DFT results

[GGA-PBEsol] hexagonal VTaB2 (#187): lowest optical phonon at the zone centre (negative if imaginary) = 214.9 cm⁻¹, resistivity from phonons at 300 K (in the basal plane) = 35.11 μΩ cm, resistivity from phonons at 300 K (along c) = 12.54 μΩ cm, electron-phonon coupling constant λ = 0.188, electrons' mean free path at 300 K = 22.77 nm
[RPBE] α-Al, -0.5% (110) biaxial strain (remark: doubtful: the k-mesh, or the interpolation on it, may be too coarse): volume = 16.5 Å³/atom; vs lab value: unstrained Al (Fm-3m): volume 16.41 Å³/atom (diffraction)
[GGA-PBEsol] IrCuAl (P3m1): lowest optical phonon at the zone centre (negative if imaginary) = 95.71 cm⁻¹, resistivity from phonons at 300 K (in the basal plane) = 17.02 μΩ cm, resistivity from phonons at 300 K (along c) = 19.07 μΩ cm, electron-phonon coupling constant λ = 0.487, electrons' mean free path at 300 K = 6.459 nm
[r²SCAN] rock-salt LaS: elastic constant C44 = 24.76 GPa, Drude plasma energy (mean over directions) = 5.827 eV, resistivity times mean free path, ρλ (mean over directions) = 11.30 10⁻¹⁶ Ω m², Poisson's ratio (Hill average) = 0.285, longitudinal speed of sound in a polycrystal = 5.039 km/s, transverse speed of sound in a polycrystal = 2.763 km/s
[GGA-PBEsol] RuO2 (P42/mnm), at 3 GPa: resistivity times mean free path, ρλ (along c) = 11.24 10⁻¹⁶ Ω m²
[PBE0] wurtzite SiC, +1.6% (11-20) biaxial strain: calculated band gap = 3.79 eV; vs lab value: unstrained SiC (P63mc): band gap 3.33 eV (optical)
[GGA-PBE] tetragonal In2BPSb2 (#119) (remark: doubtful): density of states within about 0.2 eV of the Fermi level = 0.107 states/eV per atom
[GGA-PBE] bcc V: density of states within about 0.4 eV of the Fermi level = 1.634 states/eV per atom
[PET-OMat-S (machine-learned potential)] tetragonal Li2CAs2 (#139): formation energy = 0.17 eV/atom
[PET-MAD-S 1.6 (machine-learned potential)] B1 LiF, under uniaxial strain of +1% in the [001] direction: volume = 8.1 Å³/atom; vs lab value: unstrained LiF (Fm-3m): volume 8.17 Å³/atom (diffraction)
[MS2] theta-TaN (#187), 6 GPa: calculated band gap = 0.00 eV; vs lab value: TaN (ε, hexagonal B35) at ambient pressure: band gap 0 eV (a metal, no gap)
[r²SCAN] cubic NaO4Cl: density = 2.131 g/cm³, mean distance to the nearest neighbour = 1.711 Å, lattice constant a = 7.253 Å, mean distance from the Na site to its 12 nearest neighbours = 3.031 Å; vs lab value: a = 7.08 Å (cubic (H0_5), high-temperature phase, stable above 308 C); NaO4Cl (orthorhombic, Cmcm): density 2.5 g/cm³ (single crystal)
[GGA-PBEsol] orthorhombic PtSi (#62): volume = 14.8 Å³/atom; vs lab value: volume 14.79 Å³/atom (diffraction)
[r²SCAN] trigonal YAl2Si2 (#164): resistivity times mean free path, ρλ (along c) = 104.4 10⁻¹⁶ Ω m²
[r²SCAN] hexagonal TiSe (#187), fixed TiS cell: mean distance to the nearest neighbour = 2.477 Å, mean distance from the Se site to its 6 nearest neighbours = 2.477 Å
[LDA] anatase TiO2: calculated smallest direct gap = 2.301 eV; vs lab value: smallest direct gap 3.5 eV (anatase)
[GGA-PBEsol] Mg2ZnO3 (I4/mmm), +2.25% biaxial strain in the (001) plane, other dimensions held: calculated band gap = 2.22 eV
[GGA-PBEsol] YGaN2 (P-4m2), +0.75% biaxial strain in the (110) plane: volume = 14.5 Å³/atom
[GGA-PBEsol] rhombohedral K4ZnAs2 (#166), (0001) plane strained biaxially by +2%, remaining dimensions unchanged (remark: without LO-TO splitting): highest zone-center phonon frequency = 321 cm-1
[SevenNet-l3i5 (machine-learned potential)] orthorhombic ordered Ta0.75Nb0.25C (#65): volume = 11.3 Å³/atom
[GGA-PBEsol] TiP-type ZrAs, +1% (0001) biaxial strain: strain normal to the (0001) plane = -0.920 %
[GGA-PBEsol] rhombohedral InAlO3 (#160): long-wavelength refractive index (mean over directions) = 2.003, birefringence (extraordinary less ordinary index) = -0.066
[GFN1-xTB (tight binding)] tetragonal TiSi3C4 (#115), -2% (001) biaxial strain: calculated band gap = 0.68 eV
[PBE+D3(BJ)] tetragonal ordered AlAs0.5Sb0.5 (#115) (remark: doubtful): static dielectric constant = 12.6
[GGA-PBE] Y2Si (R-3m): calculated band gap = 0.00 eV
[SevenNet-0 (machine-learned potential)] tetragonal In2GaPAs2 (#119): elastic constant C44 = 25.87 GPa, Poisson's ratio (Hill average) = 0.306, Vickers hardness (empirical estimate) = 3.528 GPa, longitudinal speed of sound in a polycrystal = 4.077 km/s, transverse speed of sound in a polycrystal = 2.156 km/s, elastic Debye temperature = 240.8 K
[GGA-PBEsol] willemite-II Si3N4: lowest optical phonon at the zone centre (negative if imaginary) = 273.1 cm⁻¹, mean lattice thermal conductivity at 300 K = 186.6 W/(m K), mean lattice thermal conductivity at 300 K with a single isotope of each element = 194.9 W/(m K); vs lab value: Si3N4 (phase not stated): thermal conductivity 0.19 W/(cm K), or 19 W/(m K) (300 K)
[EAM (force field)] Au3Pb (Pm-3m): longitudinal speed of sound in a polycrystal = 2.831 km/s, transverse speed of sound in a polycrystal = 1.042 km/s, elastic Debye temperature = 129.7 K
[GGA-PBEsol] monoclinic GaAl2AsSb2 (#8): mean electron effective mass = 0.18 m_e
[WC] antifluorite K2O: volume = 21.2 Å³/atom; vs lab value: volume 22.22 Å³/atom (diffraction)
[GGA-PBE] wurtzite AlN (#186): volume = 10.7 Å³/atom; vs lab value: volume 10.43 Å³/atom (diffraction)
[r²SCAN] WC-type ZrTe, under uniaxial strain of +2.4% in the [0001] direction: volume = 24.4 Å³/atom; vs lab value: unstrained ZrTe (P-6m2): volume 23.68 Å³/atom (diffraction)